Volume, by material and method

### LaMn3Ni2 (P6/mmm)
| source | value | notes |
|---|---|---|
| DFT-r2SCAN | 16.48 Å³/atom | calculated |
| expt. | 17.10 Å³/atom | diffraction |

### TlErS2 (R-3m)
| source | value | notes |
|---|---|---|
| DFT-PBEsol | 24.52 Å³/atom | calculated |
| HISS | 25.76 Å³/atom | calculated |
| DFT-PBE | 26.06 Å³/atom | calculated |
| DFT-r2SCAN | 25.61 Å³/atom | calculated |
| DFT-HSE06 | 25.95 Å³/atom | calculated |
| expt. | 25.43 Å³/atom | diffraction |

### CsLuW2O8 (P2/c)
| source | value | notes |
|---|---|---|
| DFT-r2SCAN | 14.93 Å³/atom | calculated |
| expt. | 14.43 Å³/atom | diffraction |

### AlICl6 (P21)
| source | value | notes |
|---|---|---|
| r2SCAN+rVV10 | 28.38 Å³/atom | calculated |
| r2SCAN+D4 | 29.17 Å³/atom | calculated |
| expt. | 28.75 Å³/atom | diffraction |